Calculated properties

[r2SCAN meta-GGA] Ta4NiSi (I422): permittivity at 633 nm (ε1) = 2.6, permittivity at 633 nm (ε2) = 19
[r2SCAN+rVV10] Cs3Cd2GeCl9 (P-3m1): electrons per atom (filled shells, Cs 5p) = 6.0, band centre from the valence band top (filled shells, Cs 5p) = -7.14 eV, electrons per atom (filled shells, Cd 4d) = 10, band centre from the valence band top (filled shells, Cd 4d) = -7.89 eV, electrons per atom (filled shells, Ge 4s) = 1.9, band centre from the valence band top (filled shells, Ge 4s) = -5.86 eV
[r2SCAN meta-GGA] GdLu7O12 (gadolinium lutetium oxide) (#24): elastic constant (C44) = 79.1 GPa, elastic constant (C55) = 80.6 GPa, elastic constant (C66) = 81.1 GPa
[r2SCAN+rVV10] C12H10Cl2N2O2 (#2): hole mass (at 9° from b) = 2.9 m_e, hole mass (at 27° from the normal to the bc plane) = 13 m_e, hole mass (at 14° from [10−1]) = 33 m_e
[r2SCAN+rVV10 shifted to the HSE06 gap] Na2(HPO3F)2·5H2O (#15): refractive index at long wavelengths = 1.44, electronic permittivity = 2.06, refractive index at 589 nm = 1.44, birefringence at long wavelengths = 0.036, birefringence at 589 nm = 0.037, Abbe number = 90
[r2SCAN meta-GGA] Y2CoNiC (yttrium cobalt nickel carbide) (#123): net moment = 0.00 μB per atom
[r2SCAN meta-GGA] Ba6PdCu intermetallic (#163): log moment slope with log volume = 0.09, hydrostatic bulk modulus = 12.2 GPa
[r2SCAN meta-GGA] CaPdSi3 (calcium palladium silicide) (#107): unscreened plasma energy of free electrons = 5.15 eV, least unscreened plasma energy over polarisations = 4.05 eV, lowest plasmon = 16.16 eV, sunlight absorbed by an opaque piece = 40 %, daylight through a 10 nm film = 31 %, width of hyperbolic range = 0.00 eV
[r2SCAN meta-GGA] Hf2Fe2Co5 intermetallic (#69): site moments (Hf) = -0.33 μB, site moments (Fe) = 2.59 μB
[r2SCAN+rVV10] K2Tl2Te2Se (C2/m): nearest neighbours (Tl–Se) = 2.75 Å, nearest neighbours (Tl–Te) = 3.04 Å, nearest neighbours (K–Se) = 3.26 Å
[r2SCAN meta-GGA] La6Sn3N2 (I4/mmm): states at the Fermi level per eV per atom of its element (La 5d) = 0.11, states at the Fermi level per eV per atom of its element (La 4f) = 0.026, states at the Fermi level per eV per atom of its element (Sn 5s) = 0.002, states at the Fermi level per eV per atom of its element (Sn 5p) = 0.19, states at the Fermi level per eV per atom of its element (N 2p) = 0.028
[r2SCAN meta-GGA] hexagonal BiPO4 (P3121): bulk modulus = 64 GPa [experimental value: BiPO4 (monazite-type monoclinic (phase II), P21/c): bulk modulus 101 GPa (300 K, high-pressure powder XRD)]
[r2SCAN+rVV10 shifted to the HSE06 gap] BaSrCdBiAs (#36): refractive index at long wavelengths = 3.31, electronic permittivity = 10.9, refractive index at 589 nm = 3.90, birefringence at long wavelengths = 0.139, birefringence at 589 nm = 0.152, onset of direct absorption at 1 per μm = 0.90 eV
[r2SCAN meta-GGA] Co2NiIr (I-4m2): sizes of spin moments (with spin-orbit coupling, Co) = 2.06 μB, sizes of spin moments (with spin-orbit coupling, Ni) = 0.75 μB, sizes of spin moments (with spin-orbit coupling, Ir) = 0.86 μB, net spin moment (with spin-orbit coupling) = 5.45 μB per formula unit
[r2SCAN meta-GGA] YbRu2Al10 intermetallic (#63): resistivity times mean free path along worst axis = 39.8 ×10⁻¹⁶ Ω m²
[HSE06 hybrid DFT] Sr3CaF8 (strontium calcium fluoride) (#139): calculated band gap = 9.05 eV
[r2SCAN+rVV10] Cs2Li2NpTe4 (C2/m): energy above hull = 0.0 meV/atom, cohesive energy = 3.48 eV/atom, density = 5.37 g/cm³, formation energy with spin-orbit coupling = -1.280 eV/atom
[r2SCAN+rVV10] LaIrIn2Bi intermetallic (#123), recoil-free γ-ray resonance absorption by iridium-193: isomer shift against Ir metal (Ir) = 1.29 mm/s
[r2SCAN meta-GGA] CoAsTe (#61): electron mass (along b) = 0.70 m_e, electron mass (along a) = 1.4 m_e, electron mass (along c) = 2.2 m_e
[r2SCAN meta-GGA] Sr3Ru2Ge7 (Cmmm): absorption of a small sphere in water (400 to 700 nm) = 19 μm²/μm³, absorption of a small sphere in water (700 to 1350 nm) = 6.4 μm²/μm³
[r2SCAN meta-GGA] AgGa3Al intermetallic (#51): energy of formation = 0.09 eV per atom
[r2SCAN+rVV10] PdF5 (palladium fluoride) (#15): nearest neighbours (Pd–F) = 1.85 Å
[r2SCAN+rVV10] Ca3SmSb3 (calcium samarium antimonide) (#9): energy of formation = -1.30 eV per atom
[r2SCAN meta-GGA] Pd6GeSi2 (#189) (remark: metallic, and in good metals electrons carry most of the heat): electronic thermal conductivity by Wiedemann Franz at 300 K (PBEsol) = 32 W/(m K), bulk over shear modulus = 4.27, longitudinal sound speed = 4.92 km/s, transverse sound speed = 2.08 km/s, mean sound speed = 2.35 km/s, Debye temperature = 287 K, minimum lattice thermal conductivity = 0.85 W/(m K)